First-principles data

Within PBE+D3, cubic SnSe2 (tin(IV) selenide) (No. 227) is found to have an average volume per atom of 27.6 Å³ per atom. Experiment gives SnSe2 (P-3m1) a volume of 25.73 Å³/atom (diffraction).

triclinic Sb3As5O12 (No. 1) was studied in LDA, where its average volume per atom equals 14.9 Å³ per atom.

trigonal In3As2Sb (No. 156) (+0.75% uniaxial strain along [11-20]) was studied in r²SCAN, where its average volume per atom equals 30.8 Å³ per atom.

monoclinic SiO2 (silicon dioxide) (No. 5) was studied in Vashishta (force field), where its average volume per atom equals 16.9 Å³ per atom. As measured, SiO2 (P3221) has a volume of 12.54 Å³/atom (diffraction).

V3Co2NiSi3 (P3m1) (+0.8% uniaxial strain along [1-100]) was studied in MACE-MPA-0 (machine-learned potential), where its average volume per atom equals 13.7 Å³ per atom.

trigonal zirconium vanadium sulfide (ZrVS4) (No. 164) (-0.5% biaxial strain in the (0001) plane) was studied in PBE+D3(BJ), where its average volume per atom equals 18.9 Å³ per atom.

trigonal chromium molybdenum nitride (CrMoN2) (No. 164) (at 4 GPa) was studied in MACE-MPA-0 (machine-learned potential), where its average volume per atom equals 9.2 Å³ per atom.

Within PBEsol, rhombohedral Mg2GeSiO6 (No. 146) (-3.6% biaxial strain in the (0001) plane) is found to have an average volume per atom of 8.8 Å³ per atom.

Within SevenNet-l3i5 (machine-learned potential), tetragonal ordered Al0.5Ga0.5P (No. 115) is found to have an average volume per atom of 20.8 Å³ per atom.

Within rigid-ion Morse (force field), rhombohedral magnesium zinc oxide (MgZn5O6) (No. 146) is found to have an average volume per atom of 11.7 Å³ per atom.

trigonal Pd-Co-Ni compound Pd2CoNi (No. 156) was studied in PBEsol, where its average volume per atom equals 12.8 Å³ per atom.

Within EAM (force field), orthorhombic Mg-Co-Au compound MgCoAu (No. 38) (at 5 GPa) (remark: doubtful: it relaxed to a cell whose proportions differ from the given one's by over 8%) is found to have an average volume per atom of 15.7 Å³ per atom.